Computed values

## TiB2 in P6/mmm, on the lattice of InB2
SCAN results
calculated electronic band gap: 0.00 eV
measured: unstrained TiB2 (phase not stated): band gap = 0 eV (a metal, no gap)

## C32H22CuN8O4S4 in P1, #1, pressure: 2 GPa
HSE06+D3(BJ) results
remark: doubtful: the cell isn't fully relaxed
calculated electronic band gap: 1.72 eV

## Al1 B4 Ga1 in Fmm2, #42
HSE06 results
calculated electronic band gap: 0.00 eV

## HoNiBi in F-43m
WC results
calculated electronic band gap: 0.00 eV

## LaZrAgN in Cmcm, +2% biaxial strain in the (100) plane, other dimensions held
r2SCAN results
calculated electronic band gap: 0.00 eV

## Al4 Ir4 Mn2 Ni1 Pt1 Ti4 in I-42m, #121
PBEsol results
calculated electronic band gap: 0.00 eV

## tellurium dioxide in P4_2/mbc, #135
GLLB-SC results
calculated electronic band gap: 5.67 eV
measured: TeO2 (P41212): optical gap = 3.5 eV

## La2 Lu1 O9 Sc3 in P3m1, #156
HSE06 results
calculated electronic band gap: 4.98 eV

## Al2 Co1 Cr1 Pt2 Ti2 in Pmmm, #47, +1.5% [100] uniaxial strain
PBEsol results
calculated electronic band gap: 0.00 eV

## As1 P1 Zn1 in R3m, #160, lattice parameters set to HgAsP values
TM results
remark: doubtful: so small a gap may close between the k-points
calculated electronic band gap: 0.06 eV

## In3Al2P5 in R3m
M08-SO results
calculated electronic band gap: 3.73 eV
measured: In3Al2P5 (alloy, P63mc): band gap = 2.23 eV (nanostructure, 300 K, photoluminescence)

## Mo1 Pd2 Ti3 in P-3m1, #164, pressure: 8 GPa
r2SCAN results
calculated electronic band gap: 0.00 eV